Computed values

HSE06 predicts that a (10-10) film of Mn2Ge (about 14 Å thick, with Ni for the outermost Mn) has a calculated energy gap of 0.00 eV. HSE06 predicts that RbMgMnCl6(100) (C2) (slab thickness = 9.8 Å) has a calculated energy gap of 1.79 eV. HSE06+D3(BJ) gives PdTaF6 (C2/m) a calculated energy gap of 0.00 eV. PBEsol predicts that MgYCu2(110) (Fm-3m) (slab thickness = 7.0 Å) has a calculated energy gap of 0.00 eV. HSE06 gives the (11-20) surface of Ti2Ni3Cu (P-3m1) (8.3 Å film) a calculated energy gap of 0.00 eV. r2SCAN gives CaAuIn2(010) (Cmcm) (slab thickness = 10.8 Å) a calculated energy gap of 0.00 eV. Experiment gives bulk CaAuIn2 (Cmcm) a band gap of 0 eV (metallic, no gap). HSE06 gives TiMoAlC (P63mc) a calculated energy gap of 0.00 eV. PBEsol gives Hf8B3C5 (I4/mmm) a calculated energy gap of 0.00 eV. HISS+SOC predicts that BaRh2Zn(11-20) (R-3m) (slab thickness = 11.1 Å) has a calculated energy gap of 0.00 eV. LDA gives LaRhSi2(100) (P21/m) (slab thickness = 8.8 Å) a calculated energy gap of 0.00 eV. When bulk LaRhSi2 (oC16 (CeNiSi2 type), Cmcm) is measured, the band gap is 0 eV (a metal, no gap). MS2 predicts that Mg3Zn3S5Se (Cm) has a calculated energy gap of 2.98 eV. HSE06 predicts that the (110) facet of MnGa2O4 (manganese gallate) (C2/m) (slab thickness = 14.3 Å) (remark: not the ground state) has a calculated energy gap of 2.38 eV. HISS gives BaMg2O3(100) (Immm) (slab thickness = 5.3 Å) a calculated energy gap of 3.83 eV. r2SCAN gives the (010) facet of CuInS2 (copper indium sulfide) (Pna21) (slab thickness = 3.9 Å) a calculated energy gap of 1.37 eV. Experiment gives bulk CuInS2 (phase not stated) a band gap of 1.45 eV (photocathode material). HSEsol gives La3Rh2In3 (P-62m) a calculated energy gap of 0.00 eV. SOGGA predicts that a (100) film of La2Pd2Ge (about 11 Å thick (on the ordered crystal's own axes), with Y for the outermost La) has a calculated energy gap of 0.00 eV.